formula	symmetry	case	theory	result	measured
KNbO2F2	Ama2	(010) surface plane	r²SCAN	E_surf 0.29 J m⁻²	-
Ca4GaSe3	Cmcm	-	r²SCAN	V/N 26.2 Å³ per atom	-
ZnSb2O6 (zinc antimonate)	P4_2/mnm	-	HSE06	ΔEf -1.45 eV per atom	-
Cu3Au	I4/mmm	-	r²SCAN	V/N 13.0 Å³ per atom	Cu3Au (Pm-3m): volume 13.08 Å³/atom (diffraction)
Ca2PtO4	Pbam	temperature: 300	HSE06	lattice thermal conductivity along the c axis at 300 K (BTE, HSE06) 29.95 W/m-K	-
BaBiSb	P-6m2	-	PBEsol	V/N 36.0 Å³ per atom	-
NbBe2C2	P-3m1	-	PBEsol	G-modulus 228 GPa; E-modulus 528 GPa	-
NaYF4 (sodium yttrium fluoride)	I4_1/amd	-	r²SCAN	net spin moment 0.00 Bohr magnetons per atom	-
IrV3O8	Pmmm	-	r2SCAN+U	K0 263 GPa	-
PrRu4B4	P42/n	(310) surface	LDA	electron work function 4.55 eV	-
AgInTe2 (silver indium telluride)	I-42d	(110) surface plane	r2SCAN+rVV10	VBM depth below vacuum 5.38 eV	-
Mg2AsN3	Cmc2_1	temperature: 300	HSE06	κph at 300 K along the most thermally conductive direction, from the BTE at the HSE06 level 51.22 W/m-K; average isotopically pure lattice thermal conductivity at 300 K (BTE, HSE06) 45.49 W/m-K; τ_4ph⁻¹/τ_tot⁻¹ for heat-carrying phonons at T = 300 K (HSE06, Boltzmann equation) 2.3 %; mean free path above which phonons carry half of the heat at 300 K (Boltzmann transport, HSE06) 142.4 nm; κL along a at 300 K (HSE06, BTE) 39.39 W/m-K; κ_lat along the b axis at 300 K from the phonon Boltzmann equation in HSE06 42.07 W/m-K	-